DFT results

- KAu3O2 (P-3m1): rev-vdW-DF2 mean atomic volume 23 Å³/atom
- CuAu3S2 (C2/m): DFT (r2SCAN) mean atomic volume 22 Å³/atom
- K2TeBr6 (P4/mnc): r2SCAN+rVV10 mean atomic volume 33 Å³/atom; vs expt.: K2TeBr6 (Fm-3m): volume 34.47 Å³/atom (diffraction)
- NaCaC2N (Pm): DFT (r2SCAN) mean atomic volume 14 Å³/atom